Calculated properties

| compound | space group | case | method | mean atomic volume [Å^3/atom] | experiment |
|---|---|---|---|---|---|
| B2 AuMg | - | uniaxial strain ∥ [001]: +3.6% | SCAN | 16.9 | unstrained AuMg (Pm-3m): volume = 17.31 Å³/atom (diffraction) |
| Zn2GeSiN4 | Pc | +1% uniaxial strain along [001] | SevenNet-0 (machine-learned potential) | 11.2 | - |
| hexagonal molybdenum phosphide | - | uniaxial strain ∥ [0001]: -0.8% | SevenNet-0 (machine-learned potential) | 14.6 | unstrained MoP (P-6m2): volume = 14.35 Å³/atom (diffraction) |
| In2S3 | I41/amd | -0.5% biaxial strain in the (001) plane | LDA | 23.0 | unstrained In2S3 (I41/amd): volume = 23.49 Å³/atom (293 K, diffraction) |
| CdHgZn₂Se₄ | P3m1 | (112̄0)-plane biaxial strain: +1% | PBE | 27.1 | - |
| PtMoTe₄ | P2/m | - | optB88-vdW | 27.5 | - |
| Zn₅S₂Se₂Te | I4̄m2 | - | optB88-vdW | 23.7 | - |
| NbW4 | C2/m | - | LDA | 15.7 | - |
| RbKNb2O6 | P4/mmm | +1.6% uniaxial strain along [001] | r2SCAN | 13.1 | - |
| GeSi₂ | C2/m | uniaxial strain ∥ [100]: -3% | LDA | 19.9 | - |
| In₄GaSb₃N₂ | Imm2 | - | PBE | 25.6 | - |
| CuPtCrF₆ | P3̄1c | - | PBE+U | 13.5 | - |
| WMo₃SeTe₇ | Pm | - | rev-vdW-DF2 | 25.1 | - |
| BaNi₂GeAs | C2/m | ordering with C2/m symmetry, 44% of pairs unlike | PET-OMat-S (machine-learned potential) | 20.6 | - |
| MnFeNi₆ | Fm3̄m | (001)-plane biaxial strain: -1.5% | MEAM (force field) | 11.1 | - |
| LiYS₂ | R3̄m | - | PBEsol | 19.6 | - |
| SrAg4AsSb | R3m | -0.8% uniaxial strain along [0001] | PET-OMAD-S (machine-learned potential) | 21.1 | - |
| LiCoSnO4 | Imma | - | PBE+U | 11.0 | - |
| BaPbSn₂O₆ | P4/mmm | - | PBE | 14.4 | - |
| CaCl2 | R-3m | - | rev-vdW-DF2 | 27.3 | CaCl2 (Pnnm): volume = 28.09 Å³/atom (diffraction) |
| MnFe₂PtPd₈ | Pmm2 | - | PET-OMat-S (machine-learned potential) | 14.8 | - |
| ZrV₃Si₈ | C222 | - | PBEsol | 13.4 | - |
| Ni₄GeSi₃ | R3 | (0001)-plane biaxial strain: +0.5% | SevenNet-l3i5 (machine-learned potential) | 11.9 | - |
| AgCu₂Sn | Pm | uniaxial strain ∥ [001]: +1.2% | r2SCAN | 15.8 | - |
| InGaTe₂ | R3m | - | r2SCAN+rVV10 | 33.1 | - |
| Hf₂ZrTiN₄ | P2/m | - | PET-OMat-S (machine-learned potential) | 11.4 | - |
| Zn₄SnSiO₈ | F4̄3m | - | r2SCAN | 10.6 | - |
| GaB₃As₄ | Pmm2 | - | GFN1-xTB (tight binding) | 15.4 | - |
| Ge₂Si | P3m1 | (0001)-plane biaxial strain: +1.5% | GFN1-xTB (tight binding) | 24.0 | - |
| CoAg | P6̄m2 | uniaxial strain ∥ [11̄00]: -1.2% | SevenNet-0 (machine-learned potential) | 14.5 | - |
| Ga₆N₅P | Cm | uniaxial strain ∥ [010]: +3% | PBEsol | 12.8 | - |
| BaSr₂Sn₃O₉ | P4/mmm | (001)-plane biaxial strain: -1.6% | PBEsol | 13.3 | - |